Computed values

Within PBE+D3(BJ), an isolated sheet of WSSe in C2/m (2 layers) is found to have a cleavage energy Ecl of 0.6 J m⁻².
Within optB86b-vdW, CoNiGeSi (010) in Pmn2_1 (10.5 Å film) is found to have a density of states within about 0.2 eV of the Fermi energy of 0.674 states/eV per atom.
PTaC2 (11-20) in R3m (15.2 Å film) was studied in DFT-PBEsol, where its work function equals 3.7 eV.
Within PET-MAD-S 1.6 (machine-learned potential), ordered Hf0.25Zr0.25Ti0.5N (11-20) in R-3m (4.7 Å film) is found to have a γ_surf of 3.1 J m⁻².
A carbon-for-nitrogen substitution (site 1 of 3) in BaSi6N8 in Imm2 (6.25% C) was studied in DFT-PBEsol, where its calculated largest gap near EF equals 1.942 eV and its calculated ε(lowest unoccupied) − ε(highest occupied) equals 0.476 eV.
luzonite-type In0.25Ga0.75P was studied in MACE-MPA-0 (machine-learned potential), where its V/N equals 22 Å3/atom.
hexagonal cadmium telluride was studied in DFT (LDA), where its calculated direct gap Eg,dir equals 0.351 eV. Measurements on CdTe (P63mc) find a band gap of 1.47 eV (film, UV-Vis absorption).
The (11-20) surface of Al2PSb in R3m (8.2 Å film) was studied in PET-MAD-S 1.6 (machine-learned potential), where its γ_surf equals 0.6 J m⁻².
A (11-20)-cut slab of AgAl (about 9 Å thick, with In for the outermost Al) was studied in PBE+D3(BJ), where its work function equals 3.9 eV.
Within PET-MAD-S 1.6 (machine-learned potential), La3ThZn2 in Fmm2 (remark: doubtful: it relaxed to a cell whose proportions differ from the given one's by over 8%) is found to have a V/N of 28 Å3/atom.
ordered Sc0.75Al0.25N in Pm-3m was studied in revTPSS (remark: doubtful: it includes the strain energy of another functional's geometry), where its enthalpy of mixing ΔH_mix from the Fm-3m end members ScN and AlN equals 136.9 meV/atom.
Within LAK, Fe14CoPd in Pm-3m (remark: doubtful: it includes the strain energy of another functional's geometry) is found to have a ΔHf of 0.0 eV/atom.
Within DFT (r2SCAN), Sr2Zr2Ir4Ga in C2/m is found to have a density of states within about 0.4 eV of the Fermi energy of 0.555 states/eV per atom.
Within r2SCAN+D3(BJ), a (101)-cut slab of ZrO2 (zirconia) (about 15 Å thick, with Se for the outermost O) is found to have a calculated band gap of 1.6 eV.
Within DFT-PBEsol, a neutral Ti-on-Al antisite in Ti4GaAlC2 in P-6m2 (32-atom cell) is found to have a mean outward displacement of first-shell atoms from the defect site of 0.004 Å and a largest atomic shift in the host crystal of 0.031 Å.
Within DFT-PBEsol, TiWRh2 (110) in P4/mmm (9.8 Å film) is found to have a γ_surf of 2.9 J m⁻².